Formula, Space group, Case, Functional, Remark, Result, experimental value
Y2Co2Ga, C2/c, -, DFT (LDA), -, calculated Eg 0.00 eV, -
ZnTa2O6, C2, -, DFT (PBEsol), -, mass density 7.791 g cm⁻³; nearest-neighbor distance averaged over all atoms 1.885 Å; a 9.938 Å; b lattice parameter 3.849 Å; c 6.293 Å; conventional unit cell angle β 112.1 °, -
HfZrTi4N6, P3m1, "neutral Hf-on-Ti antisite (site 1 of 4), 48-atom cell, from the pure elements", DFT (PBEsol), -, ΔEf 0.12 eV, -
NbPt7, C2/m, "neutral platinum vacancy defect (next to 1 Nb and 11 Pt), 32-atom cell", DFT (r2SCAN), -, average outward displacement of the defect's nearest neighbors -0.043 Å; displacement d_max of the most displaced host atom 0.062 Å, -
MnAlSi, P4/nmm, "(001) facet, 22.8 Å film", DFT (LDA), -, WF 4.78 eV, -
Ca2Pd6Ga, C2/m, "zinc substitutional on palladium (11-fold site), 1 in 24", DFT (PBEsol), -, ΔE_sub -0.24 eV, -
Sr8Pd5Au, I-4, "neutral gold self-interstitial, 28-atom cell, from the pure elements", TM, doubtful: it includes the strain energy of another functional's geometry, ΔEf -0.70 eV, -
ZrNbV2Ge2, P4mm, "Hf substituting for Nb, 1 in 4", PET-OMat-S (machine-learned potential), -, ΔE_sub -0.45 eV, -
CsCl-type LaTl, -, "neutral boron interstitial, 32-atom cell", hybrid DFT (HSE06), -, "near-Fermi-level density of states (DOS, window half-width ≈ 0.4 eV) 0.589 states/eV per atom", -
CaRh2GaSi, P4/nmm, "(100) surface, 4.1 Å film", SOGGA, -, "near-Fermi-level density of states (DOS, window half-width ≈ 0.2 eV) 0.660 states/eV per atom", -
Ca2AlSi, Amm2, -, hybrid DFT (HSE06), -, calculated Eg 0.00 eV, -
Si2CN4, Pc, "magnesium substitutional on silicon, 1 in 8", DFT (r2SCAN), -, ΔE_sub 4.46 eV, -
Hf4Zn5GaAl6, Cm, far pair, DFT (PBEsol), "doubtful: the average over energy may be far from the value at the Fermi level itself, and can even change the other way", "near-Fermi-level density of states (DOS, window half-width ≈ 0.4 eV) 0.273 states/eV per atom", -
Y2Pd3Ga4Al, P-4m2, -, DFT (r2SCAN), -, "near-Fermi-level density of states (DOS, window half-width ≈ 0.4 eV) 0.464 states/eV per atom", -
In5GaP2Sb4, Cm, "neutral indium vacancy defect (site 3 of 5), 24-atom cell", hybrid DFT (HSE06), -, "near-Fermi-level density of states (DOS, window half-width ≈ 0.4 eV) 0.252 states/eV per atom", -
Pt12Ni3Cu, P4/mmm, -, DFT (LDA), doubtful: it includes the strain energy of another functional's geometry, ΔEf -0.07 eV per atom, -
SnHgS2, P-3m1, "(11-20) surface, 5.4 Å film", hybrid DFT (HSE06), -, calculated minimum direct band gap 1.526 eV, -
Pt9CuSn2, P4/mmm, "Zn substituting for Pt (site 4 of 4), 1 in 18", hybrid DFT (HSE06), -, ΔE_sub -1.16 eV, -
PtTiNb2S8, P3m1, "W substituting for Nb (site 2 of 2), 1 in 8", vdW-DF, -, "near-Fermi-level density of states (DOS, window half-width ≈ 0.4 eV) 0.374 states/eV per atom", -
Ga4S4TeSe, Imm2, -, vdW-DF3-opt2, doubtful: it includes the strain energy of another functional's geometry, ΔE_mix vs. I41md Ga2S2Te and I41md Ga2S2Se 1.664 meV atom⁻¹, -
La8PtPd5, I-4, "neutral lanthanum vacancy defect (next to 3 Pd), 28-atom cell, from the pure elements", DFT (r2SCAN), -, ΔEf 1.83 eV, -
Mn2FeCo, I4/mmm, -, DFT (PBEsol), doubtful, ΔEf -0.02 eV per atom, -
CoPtNi3, R3m, "(11-20) surface, 3.9 Å film", hybrid DFT (HSE06), doubtful: it includes the strain energy of another functional's geometry, specific surface energy 1.73 J/m², -
Cu2Sb-type MnAlGe, -, -, hybrid DFT (HSE06), -, calculated Eg 0.00 eV, "band gap = 0 eV (metallic, no gap)"